Relaxed structures from a DFT study of Mo on C's site in C (Fd-3m); Mo relaxed off the site

They can include metastable forms, forms that only their symmetry keeps from distorting, and reference structures, such as a clean host or a free molecule. Many lattices were held, and may come from another functional.

A supercell with the defect (63 C and 1 Mo atoms, charge +2), relaxed in r2SCAN:
64
Lattice="0 0 7.1222 0 -7.1222 0 7.1222 0 0" pbc="T T T"
Mo 0.129 -6.361 0.128
C 2.301 -4.847 0.45
C 4 -3.11 0.448
C 5.738 -1.41 0.449
C 2.22 -1.33 0.433
C 4.003 -6.684 0.452
C 5.744 -4.853 0.469
C 0.453 -3.113 0.452
C 3.13 -5.781 1.344
C 1.338 -3.997 1.338
C 3.11 -2.22 1.331
C 6.672 -2.239 1.344
C 1.348 -0.458 1.348
C 4.887 -0.448 1.338
C 4.874 -3.983 1.365
C 6.541 -5.651 1.629
C 2.22 -6.665 2.219
C 4 -4.894 2.242
C 2.225 -3.106 2.224
C 5.785 -3.11 2.242
C 0.433 -1.33 2.219
C 3.996 -1.334 2.224
C 5.738 -6.682 2.3
C 0.45 -4.847 2.3
C 1.344 -5.781 3.129
C 3.115 -3.999 3.114
C 1.332 -2.22 3.109
C 4.889 -2.224 3.114
C 6.672 -0.454 3.129
C 3.11 -0.441 3.109
C 4.865 -5.79 3.153
C 6.68 -3.975 3.153
C 0.453 -6.684 4.002
C 4 -6.681 4
C 2.243 -4.894 3.999
C 5.78 -4.89 4.017
C 0.449 -3.11 4
C 4.005 -3.115 4.004
C 5.785 -1.352 3.999
C 2.225 -1.334 3.995
C 3.154 -5.79 4.865
C 6.684 -5.794 4.871
C 1.366 -3.983 4.873
C 4.899 -4.009 4.898
C 6.68 -2.263 4.865
C 3.115 -2.224 4.889
C 4.874 -0.475 4.873
C 1.338 -0.448 4.886
C 2.301 -6.682 5.737
C 5.744 -6.702 5.743
C 0.47 -4.853 5.743
C 0.45 -1.41 5.737
C 4.017 -4.89 5.78
C 2.243 -3.11 5.784
C 5.78 -3.127 5.779
C 4 -1.352 5.784
C 1.63 -5.651 6.54
C 6.541 -0.739 6.54
C 4.871 -5.794 6.684
C 3.154 -3.975 6.68
C 6.684 -3.981 6.684
C 4.865 -2.263 6.68
C 1.344 -2.239 6.671
C 3.13 -0.454 6.671

A supercell with the defect (215 C and 1 Mo atoms, charge +2), relaxed in r2SCAN:
216
Lattice="0 0 10.6834 0 -10.6834 0 10.6834 0 0" pbc="T T T"
Mo 0.131 -9.926 0.127
C 4.018 -10.238 0.444
C 5.789 -8.457 0.448
C 2.311 -8.4 0.447
C 4.033 -6.654 0.447
C 2.231 -4.894 0.446
C 5.784 -4.896 0.445
C 9.345 -4.901 0.448
C 0.444 -3.129 0.444
C 4.006 -3.117 0.441
C 7.542 -3.144 0.447
C 9.289 -1.422 0.447
C 2.222 -1.333 0.427
C 5.782 -1.342 0.446
C 7.551 -10.248 0.454
C 9.302 -8.414 0.469
C 0.454 -6.663 0.454
C 7.558 -6.67 0.45
C 3.139 -9.34 1.34
C 6.669 -9.348 1.345
C 1.34 -7.551 1.341
C 4.904 -7.561 1.339
C 3.122 -5.779 1.337
C 6.671 -5.783 1.343
C 10.236 -5.78 1.345
C 1.336 -4.008 1.336
C 4.893 -4.005 1.336
C 8.449 -4.016 1.339
C 10.229 -2.25 1.34
C 3.114 -2.226 1.329
C 6.667 -2.234 1.337
C 8.44 -0.452 1.341
C 4.897 -0.447 1.336
C 8.43 -7.542 1.371
C 1.347 -0.459 1.351
C 10.103 -9.214 1.636
C 2.222 -10.223 2.223
C 5.782 -10.241 2.231
C 4.016 -8.452 2.232
C 7.548 -8.457 2.248
C 2.232 -6.668 2.232
C 5.785 -6.673 2.232
C 9.345 -6.66 2.248
C 0.446 -4.894 2.231
C 4.005 -4.891 2.227
C 7.562 -4.897 2.232
C 2.221 -3.112 2.221
C 5.78 -3.117 2.227
C 9.341 -3.128 2.232
C 0.428 -1.334 2.223
C 4.001 -1.333 2.221
C 7.557 -1.343 2.232
C 9.289 -10.241 2.312
C 0.446 -8.401 2.312
C 1.339 -9.34 3.14
C 4.898 -9.346 3.121
C 3.119 -7.564 3.12
C 6.668 -7.562 3.128
C 1.336 -5.779 3.123
C 4.894 -5.783 3.118
C 8.451 -5.779 3.128
C 3.114 -4.001 3.114
C 6.671 -4.006 3.118
C 10.235 -4.009 3.121
C 1.328 -2.226 3.115
C 4.89 -2.226 3.114
C 8.453 -2.231 3.12
C 10.228 -0.451 3.14
C 3.115 -0.44 3.115
C 6.667 -0.448 3.123
C 8.41 -9.346 3.172
C 10.235 -7.521 3.172
C 0.444 -10.239 4.018
C 4.006 -10.237 4.006
C 7.542 -10.241 4.033
C 2.232 -8.452 4.017
C 5.783 -8.457 4.013
C 9.337 -8.449 4.035
C 0.446 -6.654 4.033
C 4.008 -6.673 4.007
C 7.564 -6.675 4.015
C 2.227 -4.891 4.005
C 5.784 -4.896 4.008
C 9.345 -4.895 4.013
C 0.442 -3.117 4.006
C 4.003 -3.115 4.003
C 7.562 -3.119 4.007
C 2.222 -1.333 4.001
C 5.78 -1.339 4.005
C 9.341 -1.344 4.017
C 3.121 -9.346 4.898
C 6.666 -9.35 4.909
C 10.236 -9.347 4.907
C 1.339 -7.56 4.905
C 4.897 -7.565 4.897
C 8.452 -7.563 4.912
C 3.118 -5.783 4.894
C 6.674 -5.786 4.9
C 10.238 -5.778 4.909
C 1.335 -4.005 4.894
C 4.894 -4.006 4.894
C 8.453 -4.008 4.897
C 3.114 -2.226 4.89
C 6.671 -2.229 4.894
C 10.235 -2.232 4.898
C 8.449 -0.451 4.905
C 1.336 -0.447 4.897
C 4.894 -0.447 4.894
C 2.231 -10.241 5.782
C 5.784 -10.24 5.784
C 9.345 -10.243 5.789
C 0.448 -8.457 5.789
C 4.014 -8.457 5.783
C 7.563 -8.458 5.793
C 2.232 -6.673 5.785
C 5.788 -6.677 5.787
C 9.347 -6.674 5.793
C 0.445 -4.896 5.784
C 4.008 -4.896 5.784
C 7.565 -4.899 5.787
C 2.227 -3.117 5.779
C 5.784 -3.119 5.784
C 9.345 -3.125 5.783
C 0.446 -1.342 5.782
C 4.005 -1.339 5.779
C 7.561 -1.344 5.785
C 8.455 -9.354 6.676
C 1.345 -9.348 6.669
C 4.909 -9.35 6.666
C 3.128 -7.562 6.668
C 6.678 -7.568 6.679
C 10.242 -7.566 6.676
C 1.342 -5.782 6.671
C 4.899 -5.786 6.674
C 8.457 -5.79 6.679
C 3.118 -4.006 6.671
C 6.674 -4.011 6.674
C 10.238 -4.02 6.666
C 1.336 -2.234 6.668
C 4.894 -2.229 6.671
C 8.45 -2.239 6.668
C 6.67 -0.453 6.671
C 10.236 -0.456 6.669
C 3.123 -0.448 6.668
C 4.033 -10.241 7.542
C 2.248 -8.456 7.548
C 0.446 -3.144 7.542
C 9.345 -1.359 7.548
C 0.454 -10.249 7.551
C 7.558 -10.246 7.558
C 5.793 -8.458 7.563
C 9.344 -8.456 7.56
C 0.451 -6.669 7.558
C 4.015 -6.675 7.563
C 7.567 -6.679 7.567
C 2.232 -4.897 7.561
C 5.787 -4.899 7.565
C 9.347 -4.905 7.563
C 4.007 -3.119 7.561
C 7.563 -3.126 7.563
C 2.232 -1.344 7.557
C 5.785 -1.343 7.561
C 10.246 -9.357 8.422
C 3.171 -9.346 8.41
C 1.371 -7.54 8.429
C 1.339 -4.016 8.449
C 10.235 -2.283 8.41
C 1.34 -0.452 8.44
C 4.904 -0.45 8.449
C 8.428 -0.482 8.429
C 6.676 -9.354 8.455
C 4.911 -7.563 8.452
C 8.458 -7.57 8.458
C 3.128 -5.779 8.45
C 6.679 -5.79 8.457
C 10.242 -5.788 8.455
C 4.897 -4.008 8.453
C 8.452 -4.023 8.452
C 3.119 -2.231 8.453
C 6.667 -2.239 8.45
C 9.302 -10.266 9.301
C 2.311 -10.241 9.289
C 5.789 -10.243 9.345
C 7.56 -8.456 9.344
C 0.471 -8.413 9.301
C 4.035 -8.449 9.337
C 2.248 -6.659 9.344
C 5.793 -6.674 9.346
C 9.344 -6.671 9.344
C 0.448 -4.901 9.345
C 4.013 -4.894 9.345
C 7.563 -4.905 9.346
C 2.232 -3.128 9.34
C 5.783 -3.125 9.345
C 9.337 -3.147 9.337
C 0.446 -1.423 9.289
C 7.548 -1.359 9.345
C 4.016 -1.343 9.34
C 1.636 -9.208 10.097
C 10.096 -0.748 10.097
C 8.422 -9.357 10.245
C 4.907 -9.347 10.236
C 6.676 -7.566 10.242
C 3.171 -7.521 10.235
C 10.245 -7.534 10.245
C 1.344 -5.78 10.237
C 4.908 -5.777 10.238
C 8.455 -5.788 10.242
C 3.121 -4.009 10.235
C 6.666 -4.02 10.238
C 10.236 -4.018 10.236
C 1.339 -2.25 10.229
C 8.409 -2.283 10.235
C 4.897 -2.232 10.235
C 3.139 -0.45 10.229
C 6.669 -0.456 10.237

A supercell with the defect (63 C and 1 Mo atoms, charge +2), relaxed in HSE06 with r2SCAN's correction to the forces for the k-mesh:
64
Lattice="0 0 7.0868 0 -7.0868 0 7.0868 0 0" pbc="T T T"
Mo 0.125 -6.332 0.124
C 3.982 -6.657 0.448
C 2.288 -4.828 0.448
C 0.45 -3.102 0.448
C 3.98 -3.1 0.446
C 5.708 -1.408 0.448
C 2.209 -1.329 0.429
C 5.716 -4.836 0.467
C 3.111 -5.756 1.337
C 1.33 -3.98 1.331
C 3.092 -2.212 1.324
C 6.636 -2.231 1.337
C 1.339 -0.459 1.34
C 4.86 -0.45 1.331
C 4.847 -3.967 1.358
C 6.503 -5.623 1.618
C 2.208 -6.637 2.207
C 3.98 -4.875 2.229
C 2.213 -3.095 2.211
C 5.755 -3.1 2.229
C 0.43 -1.328 2.207
C 3.975 -1.333 2.211
C 5.708 -6.656 2.286
C 0.449 -4.828 2.286
C 1.335 -5.756 3.113
C 4.839 -5.765 3.137
C 3.097 -3.982 3.099
C 6.645 -3.959 3.137
C 1.323 -2.212 3.094
C 4.862 -2.217 3.099
C 6.636 -0.455 3.113
C 3.092 -0.443 3.094
C 0.45 -6.656 3.98
C 3.98 -6.654 3.978
C 2.231 -4.876 3.978
C 5.751 -4.871 3.995
C 0.447 -3.1 3.978
C 3.985 -3.105 3.983
C 5.756 -1.351 3.978
C 2.213 -1.333 3.974
C 3.136 -5.765 4.841
C 6.649 -5.769 4.847
C 1.357 -3.967 4.849
C 6.645 -2.256 4.841
C 4.847 -0.477 4.849
C 4.872 -3.992 4.874
C 3.097 -2.217 4.864
C 1.33 -0.45 4.862
C 2.288 -6.656 5.706
C 5.715 -6.674 5.713
C 3.997 -4.871 5.75
C 0.468 -4.835 5.713
C 5.751 -3.117 5.75
C 0.449 -1.408 5.706
C 2.231 -3.1 5.754
C 3.98 -1.351 5.754
C 1.617 -5.624 6.506
C 6.504 -0.737 6.506
C 3.136 -3.959 6.646
C 4.839 -2.256 6.646
C 1.335 -2.231 6.638
C 3.111 -0.455 6.638
C 4.846 -5.769 6.651
C 6.649 -3.966 6.651

A supercell with the defect (63 C and 1 Mo atoms, charge +2), relaxed in PBEsol with r2SCAN's correction to the forces for the k-mesh:
64
Lattice="0 0 7.1099 0 -7.1099 0 7.1099 0 0" pbc="T T T"
Mo 0.123 -6.35 0.122
C 3.995 -6.679 0.45
C 0.452 -3.112 0.45
C 3.993 -3.11 0.447
C 2.215 -1.332 0.429
C 5.735 -4.852 0.467
C 2.296 -4.843 0.45
C 5.726 -1.413 0.45
C 3.122 -5.775 1.342
C 1.334 -3.993 1.336
C 3.101 -2.219 1.329
C 6.658 -2.239 1.342
C 1.34 -0.457 1.341
C 4.876 -0.451 1.336
C 4.863 -3.98 1.364
C 6.523 -5.64 1.628
C 2.214 -6.658 2.213
C 3.993 -4.891 2.237
C 2.22 -3.105 2.219
C 5.774 -3.11 2.237
C 0.431 -1.331 2.213
C 3.988 -1.337 2.219
C 5.726 -6.678 2.294
C 0.451 -4.843 2.294
C 1.34 -5.775 3.123
C 4.855 -5.783 3.148
C 3.107 -3.995 3.109
C 6.666 -3.972 3.148
C 1.327 -2.218 3.103
C 4.878 -2.224 3.109
C 6.658 -0.457 3.123
C 3.101 -0.444 3.103
C 0.452 -6.679 3.994
C 3.993 -6.676 3.991
C 2.239 -4.891 3.991
C 5.77 -4.887 4.008
C 0.449 -3.11 3.991
C 3.998 -3.115 3.996
C 5.774 -1.356 3.991
C 2.22 -1.337 3.986
C 3.146 -5.783 4.857
C 6.671 -5.788 4.864
C 1.362 -3.98 4.865
C 4.888 -4.005 4.89
C 6.666 -2.263 4.857
C 3.107 -2.224 4.88
C 1.334 -0.451 4.878
C 4.863 -0.479 4.865
C 2.296 -6.679 5.725
C 5.734 -6.696 5.733
C 0.469 -4.852 5.733
C 0.452 -1.413 5.725
C 4.01 -4.887 5.769
C 2.239 -3.11 5.773
C 5.77 -3.127 5.769
C 3.993 -1.356 5.773
C 1.627 -5.641 6.526
C 6.524 -0.744 6.526
C 4.862 -5.788 6.673
C 3.147 -3.972 6.668
C 6.671 -3.979 6.673
C 4.855 -2.264 6.668
C 1.34 -2.239 6.659
C 3.122 -0.457 6.659
